First-principles data

Calculations on CaLaCuSe₂S in #63 with DFT (r2SCAN) yield an atomic volume of 24.0 Å^3/atom. With r2SCAN+rVV10, we obtain for CsYbBr3 in Pm-3m an atomic volume of 36.1 Å^3/atom. With DFT (r2SCAN), we obtain for Ba3Ta5O15 in P4/mbm an atomic volume of 13.8 Å^3/atom. Calculations on Ba₂ThS₆ in #137 with r2SCAN+rVV10 yield an atomic volume of 26.9 Å^3/atom. Experimentally, it has a volume of 26.68 Å³/atom (100 K, diffraction). Calculations on CaLa₂S₂F₄ in #139 with DFT (r2SCAN) yield an atomic volume of 17.2 Å^3/atom. Calculations on Ag₃Sc(PO₄)₂ in #12 with DFT (r2SCAN) yield an atomic volume of 12.6 Å^3/atom. Calculations on InAsO₄·H₂O in #2 with DFT (r2SCAN) yield an atomic volume of 11.0 Å^3/atom. With DFT (r2SCAN), we obtain for AlB2-type yttrium diboride an atomic volume of 12.2 Å^3/atom. Experimentally, YB2 (P6/mmm) has a volume of 11.98 Å³/atom (diffraction). With DFT (r2SCAN), we obtain for CaP₆N₁₂H₄ in #64 an atomic volume of 10.3 Å^3/atom. With DFT (r2SCAN), we obtain for Ce₂MnN₃ in #71 an atomic volume of 13.7 Å^3/atom. Measurements on it find a volume of 13.41 Å³/atom (diffraction). With DFT (r2SCAN), we obtain for sodium yttrium double sulfate in #11 an atomic volume of 12.7 Å^3/atom. Calculations on Mg₂ZrO₄ in #12 with DFT (r2SCAN) yield an atomic volume of 12.9 Å^3/atom. Calculations on ramsdellite MnO2 in Pnma with r2SCAN+U yield an atomic volume of 10.0 Å^3/atom. Experimentally, it has a volume of 9.87 Å³/atom (diffraction). Calculations on BaAgF4 in I4/mcm with DFT (r2SCAN) yield an atomic volume of 17.7 Å^3/atom. With r2SCAN+rVV10, we obtain for Ag₂HgGeSe₂S₂ in #5 an atomic volume of 24.0 Å^3/atom. With DFT (r2SCAN), we obtain for MnFe₄SiB₂ in #140 an atomic volume of 9.9 Å^3/atom. With DFT (r2SCAN), we obtain for ordered Hf₀.₇₅Zr₀.₂₅O₂ in #2 an atomic volume of 11.6 Å^3/atom. Calculations on sodium aluminum hydroxycarbonate in #74 with DFT (r2SCAN) yield an atomic volume of 9.7 Å^3/atom. In experiments on NaAl(CO3)(OH)2 (Imma), the volume is 9.84 Å³/atom (diffraction). With r2SCAN+rVV10, we obtain for In₂TeSe₂ in #12 an atomic volume of 29.2 Å^3/atom. With DFT (r2SCAN), we obtain for Ba₃YIrO₆ in #167 an atomic volume of 16.2 Å^3/atom. With DFT (r2SCAN), we obtain for Zr₇O₈N₄ in #1 an atomic volume of 12.2 Å^3/atom. Calculations on Ta₂S in #57 with DFT (r2SCAN) yield an atomic volume of 17.6 Å^3/atom. Experimentally, it has a volume of 17.35 Å³/atom (diffraction). With DFT (r2SCAN), we obtain for Ba₂YO₃Cl in #129 an atomic volume of 20.5 Å^3/atom. With r2SCAN+rVV10, we obtain for BaV₂F₁₂ in #5 an atomic volume of 14.0 Å^3/atom. Calculations on L12 TiPt₃ with DFT (r2SCAN) yield an atomic volume of 15.1 Å^3/atom. Experimentally, TiPt3 (Pm-3m) has a volume of 14.80 Å³/atom (diffraction). Calculations on Na₅InS₄ in #11 with DFT (r2SCAN) yield an atomic volume of 23.2 Å^3/atom. Calculations on wadeite-type Rb₂TiSi₃O₉ with DFT (r2SCAN) yield an atomic volume of 13.8 Å^3/atom. Experiment gives it a volume of 13.65 Å³/atom (diffraction). With DFT (r2SCAN), we obtain for Ga₂Al₂Sb₂O₉ in #55 an atomic volume of 12.1 Å^3/atom. With r2SCAN+U, we obtain for Al9CrO12(BO3)2 in P1 an atomic volume of 11.1 Å^3/atom. Calculations on Ba2Ti2Fe2As4O in I4/mmm with DFT (r2SCAN) yield an atomic volume of 20.7 Å^3/atom. In the lab, it shows a volume of 20.16 Å³/atom (298 K, diffraction). With r2SCAN+U, we obtain for CuFe₂O₂(PO₄)₂ in #14 an atomic volume of 11.3 Å^3/atom. Calculations on C₆H₁₁N₉O₁₀ in #4 with r2SCAN+rVV10 yield an atomic volume of 9.3 Å^3/atom. Experiment gives C6H11N9O10 (P21) a volume of 9.90 Å³/atom (173 K, diffraction).